In2Ga2SSe3 [P3m1], under biaxial strain of -1% in the (0001) plane; LDA; volume 24.8 Å3/atom
ordered Sc0.8Ga0.2N [C2/m], under biaxial strain of +1% in the (100) plane; PBE; volume 11.4 Å3/atom
ScGaAs2O8 [P-4]; PBEsol; volume 18.3 Å3/atom
ordered Sn0.2Si0.8C [R3m]; PET-OMat-S (machine-learned potential); volume 11.6 Å3/atom
HfWO4 (hafnium tungsten oxide) [Cmmm], -1% uniaxial strain parallel to [001]; PET-MAD-S 1.6 (machine-learned potential); volume 11.9 Å3/atom
SbAlP2 [P-4m2]; PBE; volume 25.3 Å3/atom
Ga2AlP3 (gallium aluminum phosphide) [P3m1]; GFN1-xTB (tight binding); volume 22.1 Å3/atom
VFe2Sn [I4/mmm], +1.5% biaxial strain in the (100) plane; PBE; volume 13.9 Å3/atom; vs measured: unstrained VFe2Sn (Fm-3m): volume 13.23 Å³/atom (diffraction)
Cs2InScBr6 (cesium indium scandium bromide) [Fm-3m]; CHGNet 0.3.0+D3(BJ) (machine-learned potential); volume 38.6 Å3/atom
SnSiGeO6 [P1], under biaxial strain of -4.5% in the (001) plane; r²SCAN; volume 13.4 Å3/atom
α-quartz silicon dioxide [P3221]; PBE; volume 13.4 Å3/atom; vs measured: volume 12.56 Å³/atom (diffraction)
Ca4GeN4 [P21/c]; PET-OMat-S (machine-learned potential); volume 15.8 Å3/atom